Computed values

Formula & Symmetry & Case & Theory & Remark & Result & expt. \\
\hline
Ni$_{2}$MnGa & I4/mmm & +3% [100] uniaxial strain, lateral dimensions fixed & PBEsol & - & electronic density of states near the Fermi level (within about 0.2 eV) 0.488 states/eV per atom; mean Fermi velocity ⟨v$_{F}$⟩ 4.339 10⁵ m/s; spin polarization around the Fermi energy -0.15 %; maximum spin magnetic moment on a single atom 3.180 Bohr magnetons; strain energy 8.055 meV/atom; uniaxial stress (tension positive) 7.054 GPa & unstrained Ni2MnGa (L2_1 austenite, Fm-3m): ordered moment = 3.84 μB (for Mn, neutron diffraction) \\
BiAlPAs & Cc & - & PET-OMat-S (machine-learned potential) & without LO-TO splitting & highest phonon wavenumber at q = 0 (without LO–TO splitting) 398 cm^-1 & - \\
V3S4 & C2/m & spins alternating (010) planes & r2SCAN+rVV10 & doubtful: it includes the strain energy of another functional's geometry & energy relative to the solution obtained from ferromagnetic initial spins -62.35 meV per V atom & - \\
Zr$_{3}$Nb$_{3}$SnSb & R3 & - & PBE & - & average volume per atom 20.7 Å3/atom & - \\
MoSeS & P-6m2 & - & LDA & - & average electron effective mass 0.65 m_e & - \\
Pt$_{2}$Pd$_{3}$Ge$_{2}$Sn$_{3}$ & P3m1 & - & optB88-vdW & - & average volume per atom 21.7 Å3/atom & - \\
InSn & P6$_{3}$/mmc & - & PET-OMat-S (machine-learned potential) & doubtful: it relaxed to a cell whose proportions differ from the given one's by over 8% & elastic modulus C$_{44}$ 17.71 GPa; Poisson's ratio (Voigt–Reuss–Hill average) 0.355; longitudinal acoustic velocity (polycrystalline average) 2.978 km/s; transverse sound velocity v$_{t}$ of the polycrystalline aggregate 1.411 km/s; Debye temperature from elastic constants 152.5 K & - \\
KCrS2 & R-3m & -3.6% biaxial strain in the (0001) plane & TASK & - & maximum spin magnetic moment on a single atom 3.046 Bohr magnetons & unstrained KCrS2 (R-3m): ordered moment = 3.04 μB (powder, for Cr, neutron diffraction) \\
Ga3B3N5P & P3m1 & - & PET-OMat-S (machine-learned potential) & doubtful: it includes the strain energy of another functional's geometry & formation enthalpy -0.36 eV/atom & - \\
SnGe$_{2}$Se$_{3}$ & C2/m & - & PBE & - & average volume per atom 24.4 Å3/atom & - \\
TaNbO5 & Pm & - & PBEsol & - & average volume per atom 13.8 Å3/atom & - \\
hexagonal-diamond Ge & P63/mmc & - & GFN1-xTB (tight binding) & - & lowest optical phonon frequency at Γ (imaginary shown as negative) 49.34 cm^-1 & - \\